Calculated properties

Formula  Space group  System  Theory  Remark  Result  experiment
K<sub>2</sub>MgCoH<sub>6</sub>  P-3m1  -  MACE-MPA-0 (machine-learned potential)  -  incompressibility 28 GPa  -
WOI3  C2/m  -  rev-vdW-DF2  -  mean atomic volume 29.6 Å^3/atom  -
C5H13Cl3N2Cd  P21  -  DFT (LDA)  doubtful: it includes the strain energy of another functional's geometry  enthalpy of formation -0.48 eV atom⁻¹  -
Mn2Rh3Ge  P-3m1  at 6 GPa  DFT-r2SCAN  -  D(E) averaged from about 0.2 eV below to about 0.2 eV above E<sub>F</sub> 0.242 states/eV per atom; spin polarization near the Fermi level 61.91 %; G<sub>VRH</sub> 107.3 GPa; Young's modulus (Voigt–Reuss–Hill average) 277.9 GPa; elastic tensor component C<sub>11</sub> 380.9 GPa; elastic tensor component C<sub>12</sub> 160.6 GPa  -
La<sub>2</sub>Ir  R-3m  -  DFT-PBEsol  -  mean atomic volume 30.1 Å^3/atom  -
HP-clinoenstatite MgSiO<sub>3</sub>  -  -  DFT-HSE06  -  calculated energy band gap 6.57 eV  MgSiO3 (enstatite, Pbca): band gap 8.8 eV (300 K, normal-incidence specular reflectance)
ZnTe  R3m  -  DFT (LDA)  -  elastic tensor component C<sub>33</sub> 107.0 GPa; elastic tensor component C<sub>44</sub> 21.79 GPa; Hill-averaged Poisson ratio 0.296; polycrystalline longitudinal sound velocity 3.915 km/s; transverse wave speed c<sub>T</sub> in a polycrystalline solid 2.108 km/s; θ<sub>D</sub> from elastic constants 232.6 K  ZnTe (F-43m): Poisson's ratio 0.3 (isotropic average of measured elastic constants), longitudinal speed of sound 3.8 km/s (298 K); ZnTe (cubic, F-43m): Debye temperature 225 K (single crystal)
Nb<sub>5</sub>Ag  Cmmm  +1.6% uniaxial strain along [001]  DFT-r2SCAN  -  a-axis length 4.651 Å; unit cell dimension b 13.46 Å; unit cell dimension c 3.425 Å; density 8.864 g/cm^3; mean NN distance 2.804 Å; minimum distance from Ag to its nearest neighbors 2.888 Å  -